Simulation summary

One impact of a neutral 25 eV Ar atom on initially bare Si(100), with buckled dimers (p(2×2)), after adding 10.2 Cl per nm² (incident along the normal, aimed at a point 0.1 Å from the highest atom, which is Cl, on a line that passes 0.10 Å from Cl 1.0 Å above the top and 1.68 Å from Si at the top, slab at 0 K, depths below the host's highest atom, negative above it) was studied in r²SCAN molecular dynamics (remark: one trajectory, not a mean), where its kinetic energy of the slab (at 86.1 fs) equals 11.91 eV, its kinetic energy of the slab (at 127 fs) equals 7.92 eV, its kinetic energy of the slab (at 211 fs) equals 7.41 eV, its kinetic energy of the slab (at 295 fs) equals 8.52 eV, its kinetic energy of the slab (at 337 fs) equals 9.53 eV and its kinetic energy of the slab (at 421 fs) equals 8.21 eV.
Within LAK on r²SCAN geometries, an O atom (bonded to 2 Ga and 2 Zn; 2.91 Å from the defect) at an O vacancy holding two H (charge 0; as two H on metals; the missing O was bonded to 3 Ga; nearest metals Ga at 1.6 Å, Ga at 2.2 Å, Ga at 3.1 Å, Zn at 3.2 Å and Ga at 3.3 Å) in amorphous Ga-Zn oxide (Ga:Zn = 2:1) (remark: such values missed their lab check; a learned potential made the glass) is found to have a quadrupole coupling C_Q of ¹⁷O of -2.86 MHz.
A Zn atom (bonded to 4 O; 3.80 Å from the defect) at an O vacancy holding two H (charge 0; as two H on metals; the missing O was bonded to 2 In and 1 Ga; nearest metals Ga at 1.7 Å, In at 2.0 Å, In at 2.4 Å, Ga at 3.3 Å and Zn at 3.8 Å) in low-density amorphous InGaZnO₄ (4.75 g/cm³) was studied in DFT-r2SCAN (remark: not checked against measurements; a learned potential made the glass; with the core hole its sign may differ), where its initial-state Zn 1s binding-energy shift (relative to its element's mean in the defect-free film) equals 0.60 eV and its initial-state Zn 1s binding-energy shift (relative to the same atom without the defect) equals 0.19 eV.
Within DFT-HSE06, a P-for-Si substitution next to a vacancy on the O sublattice (PSi–VO) in alpha-quartz SiO₂ (charge 0, spin 1/2, about C1 symmetry, nucleus: O with 1 Si at 1.62 Å and 1 P at 1.64 Å, 4.11 Å from the atom with the most spin) is found to have a net p spin on the atom (in its PAW sphere) of 0.068 electrons.
Within r²SCAN+rVV10//rev-vdW-DF2, the reaction Ta(N(CH3)2)5(g) + 2 SiH4(g) → TaSi2(s) + 5 HCN(g) + 9 H2(g) + 5 CH3(g) (remark: this method missed its lab check, putting depositions too far uphill) is found to have an electronic reaction energy of 18.21 eV, a reaction free energy with each gas at 1 bar (200 °C) of 4.93 eV, a reaction free energy with each gas at 1 bar (300 °C) of 2.64 eV and a reaction free energy with each gas at 1 bar (400 °C) of 0.32 eV.
Within RPBE, Sc₂RuIn in P4/mmm, no. 123 is found to have a lattice constant a of 3.3252 Å and a lattice constant c of 7.3283 Å. As measured, it has a = 3.303, c = 7.052 Å (293 K, diffraction).
P on Si's site next to interstitial H in 4H-SiC in P63mc (4H polytype, charge 0, on the Si site with 4 C at 1.89 to 1.90 Å) was studied in DFT-r2SCAN, where its Bader charge of C (one atom 1.8 Å from the defect's centre) equals -2.44 e, its Bader charge of C (mean over 2 atoms 1.9 Å from the defect's centre) equals -2.46 e, its Bader charge of Si (mean over 2 atoms 2.3 Å from the defect's centre) equals 2.72 e, its Bader charge of Si (mean over 2 atoms 2.7 Å from the defect's centre) equals 2.73 e, its Bader charge of C (mean over 3 atoms 2.8 Å from the defect's centre, the lower in value of 2 sorts there) equals -2.71 e and its Bader charge of C (one atom 2.8 Å from the defect's centre, the higher in value of 2 sorts there) equals -2.38 e.
Within r²SCAN ΔSCF on r²SCAN+rVV10 geometries, a C atom (bonded to 3 C and Ru; C-C 1.43 to 1.49 Å, C-Ru 2.21 Å) of intact adsorbed Ru(EtCp)2 on clean Rh(111) surface (adsorbate coverage of 1.01 per nm²) (remark: its lab check passed, but had no case like this; partly dissociated, with a bond stretched by over 18%) is found to have a core-level C 1s binding energy (from the Fermi level, calibrated to one measured line) of 284.70 eV.
Within r²SCAN on r²SCAN+rVV10 geometries, an F atom (bonded to 3 Co of the surface; one of 2 alike) of reacted F2 (split into 2 × F (on Co)) on clean Co(0001) surface (adsorbate coverage of 1.19 per nm²) (remark: other products may be lower) is found to have a Bader charge of F (ground state) of -0.69 e, a Bader charge of F (with the core hole, counting its charge) of -0.05 e and an adsorbate's gain of Bader electrons with the core hole (which overstates the charge transfer) of 0.38.
SiMe3F adsorbed on bare Mo(110) (coverage 0.89 per nm², intact) was studied in rev-vdW-DF2 (remark: the same calculation in r2SCAN+rVV10 missed its lab check; at best metastable, as a reacted form is lower in r2SCAN+rVV10), where its adsorption energy (negative if bound) equals -0.54 eV.
The reaction Si-C + HF → Si-F + H-C of one molecule with one Si-C bond in amorphous SiOCN with 11% H (modelled as Si40O40N18C10H14) (at one 1.98 Å bond picked for a low transition state, with the attacked Si bonded to 2 O, 1 N and 1 C, and the leaving C to 2 H and 2 Si at angles of 97°, 109° and 140° to the bond, with the molecule beside it, before it reacts) was studied in r²SCAN+rVV10 (remark: the glass is a bond-switching model), where its distance from the attacked Si to the leaving C equals 1.98 Å, its distance from the attacked Si to the molecule's F equals 4.46 Å, its distance from the molecule's F to the transferred H equals 0.96 Å and its distance from the leaving C to the transferred H equals 4.89 Å.
Within RPA@PBEsol//r²SCAN+rVV10, H₂S adsorbed on aminated monoclinic HfO₂ (001) with surface densities of 3.8 bridging NH₂ and 3.8 bridging OH per nm² (intact molecule, surface coverage 0.95 nm^-2) (remark: not checked against measurements; the surface is metastable, as it has a lower form) is found to have an adsorption energy (negative if bound) of -0.35 eV.
Si3N4 in P63/m (β-Si3N4-type structure, in biaxial tension in (0001), equal strains in the plane, free along its normal) was studied in DFT-r2SCAN, where its strain energy (at 0.8% biaxial strain) equals 2.4 meV/atom, its strain energy (at 2% biaxial strain) equals 15.0 meV/atom, its strain energy (at 4% biaxial strain) equals 58.4 meV/atom, its strain energy (at 6% biaxial strain) equals 127.5 meV/atom, its strain energy (at 8% biaxial strain) equals 218.6 meV/atom and its strain energy (at 10% biaxial strain) equals 327.9 meV/atom.
the gas-phase dissociation Mo(CO)3(PMe3) → Mo(CO)2(PMe3) + CO was studied in ωB97M-V//ωB97X-D3(BJ) (remark: not checked against measurements), where its bond dissociation energy at 0 K equals 1.78 eV.
Within DD-RSH-CAM, a Si-for-As substitution (SiAs) in zincblende InAs in F4̄3m, no. 216 is found to have a distance from the Si atom to its nearest neighbour, In (charge 0) of 2.55 Å and a displacement of the Si atom from the lattice site (charge 0) of 0.01 Å.
Within RPBE//r²SCAN+rVV10, the reaction Ru(EtCp)2 → Ru(EtCp)* + EtCp* (Ru(EtCp)2 = bis(ethylcyclopentadienyl)ruthenium) on Ru(0001), with a full layer of H in fcc hollows (1.01 nm² cell) (remark: not checked against measurements) is found to have a reaction energy (from the separated reactants to the adsorbed products) of 2.29 eV.
a-In-Ga-O (In:Ga = 1:5) containing an H_i defect (realization no. 6 of the 180-atom cell) was studied in HSE06 (relaxed in HSE06) (remark: a learned potential made the glass; not checked against measurements; the RPA puts such levels lower in energy), where its transition level below conduction band (+1/-1, between each charge's most stable site, counting only the hydride at -1) equals -0.66 eV and its transition level below conduction band (+1/-1, between each charge's most stable site) equals -0.38 eV.
Within DFT-r2SCAN, an O atom (neighbours In at 2.15 Å (which has 5 O), In at 2.17 Å (5 O), In at 2.25 Å (5 O), In at 2.37 Å (6 O); 3.68 Å from the defect) at an O vacancy holding one H (charge -1; as H on metal; the missing O was bonded to 3 In; nearest metals In at 2.1 Å, In at 2.4 Å, In at 2.5 Å, In at 3.2 Å and In at 3.6 Å) in amorphous In₂O₃ (remark: not checked against measurements; a learned potential made the glass; it may ionize in a larger cell; metals trap two of the electrons, and in HSE06 such forms are almost never as stable as charge +1; includes a lasting rearrangement of the glass; without the cell's charged background, about 0.2 eV higher per unit of positive charge; with the core hole its sign may differ) is found to have an initial-state O 1s binding-energy shift (relative to its element's mean in the defect-free film) of -0.05 eV and an initial-state O 1s binding-energy shift (relative to the same atom without the defect) of -0.76 eV.
The reaction Si-O + H2 → Si-H + H-O of one molecule with one Si-O bond in fluorinated silicate glass (SiOF) containing 7 at.% F (Si₃₆F₈O₆₈ cell) (at one 1.62 Å bond picked for a low transition state, with the attacked Si bonded to 1 F and 3 O, and the leaving O to 2 Si at an angle of 135° to the bond, in the product) was studied in r²SCAN+rVV10 (remark: the glass is a bond-switching model), where its Bader charge of the attacked Si equals 3.12 e, its Bader charge of the leaving O equals -1.46 e, its Bader charge of the molecule's attacking H equals -0.63 e and its Bader charge of the transferred H equals 0.66 e.
Within LAK on r²SCAN geometries, F-43m InP containing 6.1×10²⁰ cm⁻³ of C_P defects (3.12% of P sites) (periodic impurity array (q = 0), undoped r2SCAN+rVV10 latt. params., w/o SOC) (remark: not checked against measurements) is found to have a Fermi level below the valence band edge of 0.159 eV and a Fermi level below the conduction band edge of 1.632 eV.
The reaction Si-CH3 + H2O → Si-OH + CH4 of one molecule with one Si-CH3 bond in organosilicate glass (SiCOH) with one methyl group to each Si (modelled as Si22C22O33H66) (at one 1.84 Å bond picked for a low transition state, with the attacked Si bonded to 3 O and 1 C, and the leaving C to 3 H and 1 Si at angles of 111°, 111° and 112° to the bond) was studied in r²SCAN+rVV10 (remark: the glass is a bond-switching model), where its zero-point correction to the energy of the molecule beside the bond before it reacts (relative to the free gas and the empty glass) equals 0.08 eV, its zero-point correction to the transition-state energy (relative to the free gas and the empty glass) equals -0.04 eV and its zero-point correction to the reaction energy (from the free gas and the empty glass, with the by-product removed to the gas) equals 0.03 eV.
polar orthorhombic (Pca21) ZrO2 with Y on 6.25% of the cation sites and compensating vacancies on 1.56% of the O sites ((001) film at +3% biaxial strain, one quasi-random Zr30Y2O63 cell, uniform polarization reversal with oxygen crossing the cation planes, through Pbcm) was studied in r²SCAN+rVV10 (remark: this method missed its lab check; real films switch at far lower fields), where its intrinsic coercive field from the path's steepest slope (forward) equals 14.6 MV/cm and its intrinsic coercive field from the path's steepest slope (backward) equals 13.8 MV/cm.
Within r²SCAN+rVV10, a freestanding Hf₀.₅Zr₀.₅O₂ membrane with (1̄11) faces and 6 cation layers, derived from the monoclinic P21/c polymorph (Hf and Zr in alternate planes, bare, doped with 2 La for Hf and 1 O vacancy per 44 Å² cell, dopants in the second cation layer) (remark: not checked against measurements; includes a move of the O vacancy to the surface) is found to have a solution energy (taking up hexagonal La2O3 and giving off monoclinic HfO2) of 0.634 eV per La and a change on doping in the vacuum-level step (face near the dopants minus far face) of -0.03 eV.
Within harmonic transition-state theory on RPBE//rev-vdW-DF2, the reaction CHNH* → HCN* + H* on Ru/Si-terminated CsCl-type RuSi(110) is found to have a log10 of the forward rate constant in s⁻¹ (200 °C) of -2.6, a log10 of the forward rate constant in s⁻¹ (300 °C) of 0.1, a log10 of the forward rate constant in s⁻¹ (400 °C) of 2.0 and a log10 of the backward rate constant in s⁻¹ (300 °C, per site at unit coverages) of 1.4.